Simulation summary

formula & space group & system & expt. & method & remark & result \\
\hline
manganese(II) aluminate spinel & - & - & - & optB88-vdW & - & theoretical band-gap energy 2.5 eV \\
Heusler Cu₂MnIn & - & - & a = 6.186 Å (L2_1 (Heusler)) & LAK & - & a-axis lattice constant 6.309 angstrom \\
perovskite barium metastannate & - & - & shear modulus = 99.9 GPa (ceramic, 298 K, 95% dense), Young's modulus = 244 GPa (cubic, ceramic, 298 K, about 95% dense), Poisson's ratio = 0.22 (cubic, ceramic, 298 K, about 95% dense, derived from measured E and G) & revPBE & - & isotropic shear modulus 84.2 GPa; E_iso 206 GPa; isotropic Poisson's ratio 0.224; c11 232 GPa; c12 70.6 GPa; c13 70.6 GPa \\
forsterite (dimagnesium silicate) & - & - & formation enthalpy = -2170.4 kJ/mol, or -3.2135 eV/atom (olivine, 298.15 K) & HSE06+D3 & - & enthalpy of formation -3.0 eV atom⁻¹ \\
rhodochrosite (manganous carbonate) & No. 167 & - & - & SCAN & in its own antiferromagnetic order & net magnetic moment μ 0.0 Bohr magnetons per atom \\
otavite (cadmium(II) carbonate) & No. 167 & - & formation enthalpy = -750.6 kJ/mol & B3LYP & - & enthalpy of formation -1.5 eV atom⁻¹ \\
rock-salt barium monoselenide & - & - & band gap = 3.42 eV (NaCl structure, 2 K, indirect, X-Gamma) & r2SCAN+D4 & - & theoretical band-gap energy 2.4 eV \\
Mg4Nb2O9 & P-3c1 & - & static permittivity = 11 (ceramic, at microwave frequency) & PBE+D3 & - & static ε_r 14 \\
C14 zirconium dialuminide & No. 194 & - & a = 5.282, c = 8.748 Å (Zn2Mg type) & r2SCAN+D3 & - & a-axis lattice constant 5.256 angstrom; c-axis length 8.682 angstrom \\
lawrencite (FeCl2) & R-3m & - & formation enthalpy = -341.7 kJ/mol (lawrencite, 298.15 K) & r2SCAN+U+rVV10 & - & enthalpy of formation -1.2 eV atom⁻¹ \\
diiron phosphide (Fe₂P) & No. 189 & - & formation enthalpy = -160.3 kJ/mol (298 K, relative to white phosphorus) & r2SCAN+D4 & - & enthalpy of formation -0.3 eV atom⁻¹ \\
orthorhombic perovskite sodium trifluoromanganate & - & - & a = 5.747, b = 8.004, c = 5.548 Å (diffraction, on the paper's own axes) & vdW-DF2 & - & a-axis lattice constant 5.832 angstrom; lattice constant b 8.134 angstrom; c-axis length 5.602 angstrom \\
Na₂In₂GeSe₆ & No. 9 & r2SCAN+rVV10 optimized structure & band gap = 2.47 eV (monoclinic) & PBEsol-1/2 & - & theoretical direct gap E_g^dir 2.21 eV \\
L21 Ru₂HfSn & - & - & - & vdW-DF2 & - & a-axis lattice constant 6.595 angstrom \\
rhombohedral Bi2Se3 & R-3m & - & volume = 28.38 Å³/atom (diffraction) & rev-vdW-DF2 & - & mean atomic volume 29 Å3/atom \\
Ca3Ga3TaSi2O14 & P321 & - & - & HSE06 hybrid DFT & of the electrons alone, at long wavelengths & optical refractive index 1.77; birefringence Δn 0.0575 \\
indium mononitride (InN) & - & - & InN (P63mc): C33 = 265 GPa (film, grazing-incidence inelastic x-ray scattering), C44 = 55 GPa (film, grazing-incidence inelastic x-ray scattering), C66 = 58 GPa (film, grazing-incidence inelastic x-ray scattering) & PBE+D3 & - & c33 212 GPa; c44 46.5 GPa; c66 52.7 GPa \\
rock-salt strontium monoselenide & No. 225 & - & zone-centre TO phonon = 141 cm⁻¹ & SCAN & without LO-TO splitting & highest Γ-point phonon frequency 141 cm-1 \\
beta-silver monoiodide & No. 186 & - & formation enthalpy = -0.323 eV/atom (hexagonal) & r2SCAN meta-GGA & - & enthalpy of formation -0.3 eV atom⁻¹ \\
green phase BaHo₂CuO₅ & - & - & - & revPBE+D3 & of the electrons alone, at long wavelengths & optical refractive index 2.53; birefringence Δn 0.500 \\
Pb₄V₂O₄(Se₂O₅)(SeO₃)₄ & No. 43 & - & - & vdW-DF-cx & - & enthalpy of formation -1.3 eV atom⁻¹ \\
dipotassium magnesium dicarbonate (K₂Mg(CO₃)₂) & No. 166 & - & - & PBE+D3 & - & enthalpy of formation -2.0 eV atom⁻¹ \\
6H-B Ba₃NiSb₂O₉ & - & - & - & r2SCAN meta-GGA & - & enthalpy of formation -2.3 eV atom⁻¹ \\
titanium trisulphide (TiS₃) & No. 11 & - & volume = 18.12 Å³/atom (293 K, diffraction) & HSE06 hybrid DFT & - & mean atomic volume 20 Å3/atom \\
antifluorite disodium selenide & - & - & a = 6.81 Å (fluorite, X-ray diffraction) & AM05 & - & a-axis lattice constant 6.829 angstrom \\
cobalt monoboride (CoB) & No. 62 & - & band gap = 0 eV (a metal, no gap) & DFT (PBE) & - & theoretical band-gap energy 0.0 eV \\
KAg₁₁V₄O₁₆ & No. 61 & - & - & PBE0 & - & theoretical band-gap energy 3.1 eV \\
strontium indium oxide (SrIn₂O₄) & No. 62 & - & volume = 13.10 Å³/atom (diffraction) & DFT-LDA & - & mean atomic volume 13 Å3/atom \\
strontiofluorite (strontium difluoride) & - & - & longitudinal speed of sound = 5.21 km/s (fluorite, polycrystal), transverse speed of sound = 2.857 km/s (fluorite, 298 K, Hill average of single-crystal constants, ultrasonic pulse), Debye temperature = 380 K (from elastic constants, ultrasonic elastic constants at low temperature) & rev-vdW-DF2 & - & longitudinal sound velocity 5.22 km/s; transverse speed of sound 2.83 km/s; Debye temperature θ_D 370 K \\
Ag₇PbP₃S₁₂ & No. 14 & - & - & DFT (PBE) & it relaxed far from the starting structure & enthalpy of formation -0.2 eV atom⁻¹ \\
iridium triantimonide (IrSb₃) & No. 204 & - & volume = 24.73 Å³/atom (diffraction) & SCAN & - & mean atomic volume 25 Å3/atom \\
B3 beryllium telluride & - & geometry optimized with r2SCAN & smallest direct gap = 4.2 eV & G0W0 from r2SCAN, plus r2SCAN's shift by spin-orbit coupling & - & theoretical direct gap E_g^dir 4.75 eV \\